We ran PBE+D3(BJ) on PdBi2 [I4/mmm] (-2.4% [110] uniaxial strain) and found that its near-Fermi-level density of states (DOS, window half-width ≈ 0.2 eV) is 0.400 states/eV per atom, its average v_F is 9.071 10⁵ m/s, its strain-induced change in total energy is 2.581 meV per atom and its σ (uniaxial, tension positive) is -1.235 GPa.
When fluorite-type CoSi2 [Fm-3m] (+1% isotropic strain within the (001) plane) is calculated with SCAN, the near-Fermi-level density of states (DOS, window half-width ≈ 0.2 eV) is 0.326 states/eV per atom and the average v_F is 7.839 10⁵ m/s.
When CoFe (Pm-3m) is measured, the ordered moment is 2.8 μB (for Fe, ordered alloy, approximate, neutron diffraction and magnetization). We ran r2SCAN on B2 CoFe [Pm-3m] and found that its near-Fermi-level density of states (DOS, window half-width ≈ 0.2 eV) is 0.377 states/eV per atom, its average v_F is 6.254 10⁵ m/s, its spin polarisation in the vicinity of the Fermi level is -32.31 % and its maximum site-projected spin moment is 2.991 μB.
When ZnSe (F-43m) is measured, the shear modulus is 29.1 GPa, the Young's modulus is 70 GPa (CVD material) and the longitudinal speed of sound is 4.58 km/s. When ZnSe (sphalerite, F-43m) is measured, the Poisson's ratio is 0.28 (CVD material). When ZnSe [Fm-3m] is calculated with LDA, the near-Fermi-level density of states (DOS, window half-width ≈ 0.2 eV) is 0.307 states/eV per atom, the average v_F is 5.153 10⁵ m/s, the Voigt–Reuss–Hill shear modulus is 51.13 GPa, the Hill-averaged Young's modulus is 130.8 GPa, the Hill-averaged Poisson ratio is 0.280 and the polycrystalline P-wave velocity is 4.962 km s⁻¹.
When Pt8MoHf [P-1] (+2.4% [001] uniaxial strain) is calculated with r2SCAN, the near-Fermi-level density of states (DOS, window half-width ≈ 0.2 eV) is 0.973 states/eV per atom.
When Hf2CN [R-3m] (+3% [0001] uniaxial strain) is calculated with vdW-DF-cx, the near-Fermi-level density of states (DOS, window half-width ≈ 0.2 eV) is 0.230 states/eV per atom and the average v_F is 9.011 10⁵ m/s.
We ran PBE+D3 on CuSbF2Cl2 [P4mm] and found that its near-Fermi-level density of states (DOS, window half-width ≈ 0.2 eV) is 0.119 states/eV per atom.
When Sn3Ge2Si [P3m1] is calculated with r2SCAN, the near-Fermi-level density of states (DOS, window half-width ≈ 0.2 eV) is 0.119 states/eV per atom.
When Ga5NiLu3 [P-62m] is calculated with PBE, the near-Fermi-level density of states (DOS, window half-width ≈ 0.2 eV) is 0.274 states/eV per atom.
When SnNiC [F-43m] is calculated with PBEsol, the near-Fermi-level density of states (DOS, window half-width ≈ 0.2 eV) is 0.420 states/eV per atom and the average v_F is 5.170 10⁵ m/s.
When Ni2PdIrSi2Ge2 [Pm] is calculated with r2SCAN, the near-Fermi-level density of states (DOS, window half-width ≈ 0.2 eV) is 0.289 states/eV per atom.
When Si2CGe [Cm] (-2.4% biaxial strain in the (010) plane) is calculated with GFN1-xTB (tight binding), the near-Fermi-level density of states (DOS, window half-width ≈ 0.2 eV) is 0.039 states/eV per atom, the strain-induced change in total energy is 16.12 meV per atom and the average in-plane stress (tensile positive) is -6.788 GPa.